C3HfTa2 (No. 71) / SevenNet-0 (machine-learned potential) (remark: without LO-TO splitting) / top optical phonon 566 cm-1
PbSiSn2 (No. 122), +2% uniaxial strain along [110], other dimensions held / MACE-MPA-0 (machine-learned potential) (remark: without LO-TO splitting) / top optical phonon 239 cm-1
GeLaPd2Si (No. 107), on the lattice of LaCu2GeSi / SevenNet-l3i5 (machine-learned potential) (remark: without LO-TO splitting) / top optical phonon 347 cm-1
Nb6PtSn (No. 200) / PBEsol (remark: without LO-TO splitting) / top optical phonon 231 cm-1
ordered Ge0.375Si0.625 (No. 160), -0.8% uniaxial strain along [0001] / r2SCAN (remark: without LO-TO splitting) / top optical phonon 497 cm-1
Ba5OSb2Te (No. 123) / r2SCAN (remark: without LO-TO splitting) / top optical phonon 224 cm-1
AgAsEu4 (No. 65) / rVV10 (remark: without LO-TO splitting) / top optical phonon 119 cm-1
SiO2 (C2), -0.8% biaxial strain in the (010) plane / r2SCAN (remark: without LO-TO splitting) / top optical phonon 1222 cm-1; vs lab value: unstrained SiO2 (rutile (stishovite), P42/mnm): highest zone-centre phonon 967 cm⁻¹ (Raman scattering)
Fe3IrSc2 (No. 166) / PBEsol (remark: without LO-TO splitting) / top optical phonon 335 cm-1
Cu2Mg3NiY6 (No. 65), +0.5% biaxial strain in the (010) plane / r2SCAN (remark: without LO-TO splitting) / top optical phonon 220 cm-1
Be5Zn (F-43m) / PBEsol (remark: without LO-TO splitting) / top optical phonon 881 cm-1
In3Al2SbTe6 (C2/m) / PBEsol (remark: without LO-TO splitting) / top optical phonon 226 cm-1
Cu10InSn (No. 12), -2.4% biaxial strain in the (010) plane / PBEsol (remark: without LO-TO splitting) / top optical phonon 256 cm-1
CoNi8 (No. 139) / PET-OMat-S (machine-learned potential) (remark: without LO-TO splitting) / top optical phonon 269 cm-1
Cu3Ir4Sn2 (No. 164) / MACE-MPA-0 (machine-learned potential) (remark: without LO-TO splitting) / top optical phonon 187 cm-1
HfSe3 (No. 11) / rVV10 (remark: without LO-TO splitting) / top optical phonon 259 cm-1; vs lab value: highest zone-centre phonon 295 cm⁻¹ (298 K, Ag mode, Raman)